HSE06 run on V3YO9 [C2/c, no. 15] finished: theoretical band gap = 4.4 eV
the study of a defect (r²SCAN, against HSE06's band edges, with one trapped carrier's self-interaction removed) run on wurtzite GaN [P63mc], Sr on Ga's site finished: energy of formation of the defect with the Fermi energy at the gap centre, in the growth limit that favours it = 3.82 eV
r²SCAN run on Mn2NiPtSb2 [R3m] finished: ΔEf = -0.5 eV atom⁻¹
r²SCAN+D4 run on Bi2SbTe3 [P-3m1] finished: modulus of rigidity = 19 GPa, Young's modulus = 46 GPa
r²SCAN run on MoIn2O6 [P42/mnm, no. 136] finished: atomic volume = 12 Å³ per atom
r²SCAN+rVV10 run on HgCsBr2Cl [P4/mmm, no. 123] finished: theoretical band gap = 0.0 eV
r²SCAN run on mazorite (Ba3P2O8), treated as non-magnetic finished: atomic volume = 15 Å³ per atom; vs measured: Ba3P2O8 (R-3m): volume 14.63 Å³/atom (300 K, diffraction)
r²SCAN+rVV10 run on In2ZnGeN4 [Pmn21, no. 31], (100) slab finished: surface energy γ = 1.8 J/m^2